{"formula": "Hf₄IrZn₃", "sg": "Pmmm", "case": "Zn_Hf× (next to 8 Zn), 32-atom cell", "xc": "MS-B86bl", "density of states within about 0.4 eV of the Fermi level [states/eV per atom]": 0.526}
{"formula": "ScAg8Zn2", "sg": "C2/m", "xc": "optPBE-vdW", "remark": "doubtful: it includes the strain energy of another functional's geometry", "energy of formation [eV/atom]": -0.08}
{"formula": "Sc₄Pt₃Ga", "sg": "R3̄m", "xc": "TASK", "density of states within about 0.2 eV of the Fermi level [states/eV per atom]": 0.455}
{"formula": "Sc8GeAs5", "sg": "I-4", "xc": "HISS", "density of states within about 0.4 eV of the Fermi level [states/eV per atom]": 0.768}
{"formula": "Pd3Au2In2Sn", "sg": "R3m", "case": "Pt substituting for Pd (next to 4 Au, 4 In and 3 Pd), 16.7% Pt", "xc": "DFT-r2SCAN", "lattice constant a [Å]": 4.426, "mean distance from the doped site to its 11 nearest neighbours [Å]": 2.841}
{"formula": "CoCu₅Al(112̄0) surface", "sg": "R3m", "case": "3.8 Å film", "xc": "DFT-r2SCAN", "spin polarisation near the Fermi level [%]": -19.71, "largest spin moment on one atom [μB]": 2.110}
{"formula": "mercury dibromide (HgBr₂)", "sg": "P3̄m1", "case": "free-standing 2D crystal, 1 layer", "xc": "HSE06+D3", "calculated band gap [eV]": 3.20, "measured": "bulk HgBr2 (Cmc21): band gap = 3.3 eV"}
{"formula": "InGa₂AsSb₂", "sg": "P3m1", "xc": "DFT-r2SCAN", "lattice constant a [Å]": 4.334, "lattice constant c [Å]": 10.67}
{"formula": "CrRh₅(101̄0) surface", "sg": "P6̄2m", "case": "16.0 Å film", "xc": "DFT-HSE06", "remark": "doubtful: it includes the strain energy of another functional's geometry", "surface energy [J/m2]": 2.75}
{"formula": "B5P2AsSb2", "sg": "Imm2", "xc": "DFT-PBEsol", "lowest optical phonon at the zone centre (negative if imaginary) [cm⁻¹]": 98.65}
{"formula": "VSn₂Se₆", "sg": "C2/m", "case": "free-standing 2D crystal, 1 layer", "xc": "BEEF-vdW", "density of states within about 0.2 eV of the Fermi level [states/eV per atom]": 0.471, "spin polarisation near the Fermi level [%]": 80.92, "largest spin moment on one atom [μB]": 1.263}
{"formula": "Rh₃Co₇", "sg": "P6̄m2", "xc": "MS-B86bl", "density of states within about 0.4 eV of the Fermi level [states/eV per atom]": 0.970, "spin polarisation near the Fermi level [%]": -32.19, "largest spin moment on one atom [μB]": 1.910}
{"formula": "AlPd₁₁Sn₄", "sg": "Ama2", "case": "far pair", "xc": "SG4", "calculated gap between filled and empty levels [eV]": 0.000}
{"formula": "Zr₂V₃Ir", "sg": "P6₃/mmc", "xc": "DFT-HSE06", "density of states within about 0.4 eV of the Fermi level [states/eV per atom]": 0.615}
{"formula": "ZrPdSn", "sg": "P6₃/mmc", "case": "V_Sn×, 36-atom cell", "xc": "r²SCAN+SOC", "density of states within about 0.4 eV of the Fermi level [states/eV per atom]": 0.489}
{"formula": "HfZr₅NbN₇", "sg": "R3m", "case": "V_Zr× (site 1 of 5), 42-atom cell", "xc": "DFT-r2SCAN", "density of states within about 0.4 eV of the Fermi level [states/eV per atom]": 0.303}
{"formula": "Fe₅CoPd₃Pt", "sg": "Pmm2", "xc": "r²SCAN+rVV10", "net moment [μB/atom]": 1.89}
{"formula": "InGaZnO4", "sg": "R3m", "case": "Hf substituting for Zn, 1 in 4", "xc": "DFT-PBEsol", "substitution energy [eV]": -2.39}
{"formula": "scandium orthoniobate (ScNbO₄)", "sg": "Cmcm", "xc": "MACE-MPA-0 (machine-learned potential)", "shear modulus (Hill average) [GPa]": 36.63, "Young's modulus (Hill average) [GPa]": 93.56, "highest zone-centre vibration of the computed cell [cm⁻¹]": 861.8, "Poisson's ratio (Hill average)": 0.277, "longitudinal speed of sound in a polycrystal [km/s]": 5.608, "transverse speed of sound in a polycrystal [km/s]": 3.114}
{"formula": "BaInAlTe₄(100) surface", "sg": "P4/nbm", "case": "12.8 Å film", "xc": "DFT-HSE06", "surface energy [J/m2]": 0.18}
{"formula": "GaSF", "case": "Cd substituting for Ga in a sheet, 1 in 12", "xc": "HISS", "electron affinity [eV]": 8.76}
{"formula": "Ta₆InSn", "sg": "Pm3̄", "xc": "DFT-PBEsol", "remark": "doubtful: the cell and its end members may not have kept one structure", "energy of mixing from Ta3Sn and Ta3In in the Pm-3n structure [meV/atom]": 4.655}
{"formula": "ScTi₇Ni₄", "sg": "Cm", "case": "far pair", "xc": "SG4", "density of states within about 0.4 eV of the Fermi level [states/eV per atom]": 1.365}
{"formula": "ilmenite-type ZnTiO3", "sg": "R-3", "xc": "DD-r²SCANH", "calculated widest gap near the Fermi level [eV]": 5.244, "calculated gap between filled and empty levels [eV]": 5.244, "measured": "band gap = 3.1 eV"}